Simulation summary

Calculations on the ordered W0.5Mo0.5 (100) surface (space group Cmmm, no. 65) (9.5 Å thick film) with PBE yield a mean NN distance of 2.662 angstrom, a film thickness t from the outermost nuclear positions of 7.638 angstrom and a minimum distance between any two atoms of 2.630 angstrom.
Calculations on the (11-20) surface of KYS2 (space group R-3m) (4.1 Å film) with SCAN (remark: doubtful: it includes the strain energy of another functional's geometry) yield a surface formation energy of 0.61 J/m^2.
With PBEsol, we obtain for the Ta4WC5 (010) surface (space group Immm, no. 71) (6.6 Å thick film) a surface formation energy of 1.78 J/m^2.
With rev-vdW-DF2, we obtain for ScGe2SbSe5 (space group P3m1, no. 156) a V/N of 24.1 Å^3/atom.
With r2SCAN, we obtain for BN (space group P-6m2, no. 187) a calculated largest gap near EF of 4.905 eV and a calculated E_LUMO − E_HOMO of 4.905 eV. Experimentally, BN (P-6m2) has an optical gap of 6.04 eV (deep-UV cryogenic micro-photoluminescence of the exciton).
With HSE06@PBE, we obtain for cubic CdS (space group F-43m, no. 216) a calculated bandgap energy of 1.96 eV. Experimentally, CdS (F-43m) has a band gap of 2.42 eV (sphalerite, 298 K).
With PBE, we obtain for the alpha-cristobalite SiO2 (100) surface (7.6 Å thick film) an E_vac − E_VBM of 7.99 eV. Measurements on SiO2 (amorphous) find an ionisation energy of 9.4 eV.
With PBE, we obtain for Cl substituting for B in ZrTaB2 (space group R-3m) (7.14% Cl) a near-Fermi-level density of states (DOS, window half-width ≈ 0.4 eV) of 0.280 states/eV per atom.